bromellite (beryllium oxide), at 4 GPa | PBEsol | lowest zone-center optical phonon frequency (negative if imaginary): 324.1 cm⁻¹ | directionally averaged lattice thermal conductivity κ_L at 300 K: 405.6 W/m-K | phonon thermal conductivity κ_ph in the plane normal to c at 300 K: 406.1 W/m-K | κ_L,c(300 K): 404.5 W/m-K | orientation-averaged phonon thermal conductivity at 300 K for isotopically pure material: 414.1 W/m-K; vs expt.: BeO (P63mc) at ambient pressure: thermal conductivity 2.5 W/(cm K) (approximate), thermal conductivity 250 W/(m K) (substrate); BeO (bromellite, P63mc) at ambient pressure: thermal conductivity 370 W/(m K) (in the basal plane)
ordered Sr1.5Ca0.5Mg (P4/mmm), on the lattice of Ba3CaMg2 | LDA | density of states within about 0.2 eV of the Fermi energy: 1.074 states/eV per atom
ZnRh2 (Fd-3m) | HSE06 | E_f: 0.05 eV per atom
cubic inverse perovskite Ca3GeO | PBEsol | volume: 20.5 Å^3/atom; vs expt.: volume 21.14 Å³/atom (diffraction)
Nb3Mo2Co (P4/mmm) | HSE12 | calculated band gap: 0.00 eV
YRuIrGa2 (I-4m2) | SOGGA | calculated band gap: 0.00 eV
ordered TiSi0.5Ge0.5 (P2/m) | PET-OMAD-S (machine-learned potential) | VRH shear modulus G: 39.15 GPa | Hill-averaged Young's modulus: 106.4 GPa | VRH Poisson's ratio: 0.359 | longitudinal acoustic velocity (polycrystalline average): 5.684 km s⁻¹ | transverse acoustic velocity v_T in polycrystalline form: 2.665 km s⁻¹ | Debye temperature from elastic constants: 363.8 K
CrTiHfN3 (Imm2) | HSE06 | volume: 10.1 Å^3/atom